DFT results

vdW-DF-cx run on MnNiP2S6 (C2) finished: largest single-site spin moment (m_max) = 4.085 μ_B
PBE+U run on Fe6PtO8 (C2/m) finished: largest single-site spin moment (m_max) = 3.750 μ_B
r²SCAN run on BaSr2CrO5 (I4/mcm) finished: largest single-site spin moment (m_max) = 1.800 μ_B
PBE run on YCrB3C (Pbam) finished: largest single-site spin moment (m_max) = 0.550 μ_B
PBE+U run on Cs3CrGe2O7 (C2/c) finished: largest single-site spin moment (m_max) = 2.910 μ_B
PBEsol run on Cr2F5 (C2/c) finished: largest single-site spin moment (m_max) = 2.862 μ_B; vs measured: ordered moment = 2.66 μB (for Cr, 2 K, neutron powder diffraction)
HSE06 run on MnTe (P63/mmc) (remark: not the ground state) finished: largest single-site spin moment (m_max) = 4.272 μ_B; vs measured: ordered moment = 4.62 μB (for Mn, at 2 K, by neutron diffraction, on a single crystal)
PBE run on Mn2Ni5P7 (Cmc21) finished: largest single-site spin moment (m_max) = 0.350 μ_B
WC run on Li4Co3OF8 (Cm), (100) plane strained biaxially by -2% finished: largest single-site spin moment (m_max) = 2.661 μ_B
PBEsol run on rhombohedral BiFeO3 (R3c), +3.6% (0001) biaxial strain, out-of-plane dimension fixed finished: largest single-site spin moment (m_max) = 3.682 μ_B, ⟨σ∥⟩ (tension positive) = 10.57 GPa; vs measured: unstrained BiFeO3 (R3c): ordered moment = 3.75 μB (for Fe)
PBE+U run on Rb3V2F9 (P63/mmc) finished: largest single-site spin moment (m_max) = 1.890 μ_B
PBE run on Y4Co7Ge6 (Im-3m) finished: largest single-site spin moment (m_max) = 0.000 μ_B